Compound, Symmetry, Case, observed, Theory, Volume [Å³/atom]
LaCo2Al9, "Cmc2_1, No. 36", -, -, r2SCAN, 16.7
Ca2ZrO4, "Pbam, No. 55", -, -, r2SCAN, 13.2
Ta2Nb2C3As2, "R-3m, No. 166", -, -, r2SCAN, 13.6
Ag4CdO5, "I4/m, No. 87", -, -, r2SCAN, 12.4
AlTh2GeTe2, Immm, -, -, r2SCAN, 27.6
Zr4C3Bi2, P-3m1, -, -, r2SCAN+rVV10, 18.4
Sr7Nb6O21, "R-3, No. 148", -, volume = 13.20 Å³/atom (diffraction), r2SCAN, 13.3
Ir16Be8Si8H, Immm, no spin, -, r2SCAN, 11.6
Bi2Si3S9, "P6_3/m, No. 176", -, -, HSE06+D3, 24.7
SrCaSiO4, "Pnma, No. 62", -, SrCaSiO4 (Pna21): volume = 13.21 Å³/atom (diffraction), r2SCAN, 14.9
Na2Co5O10, "P-1, No. 2", -, -, r2SCAN+U+rVV10, 11.0
Hf2N2Te, "P-3m1, No. 164", -, -, r2SCAN, 16.4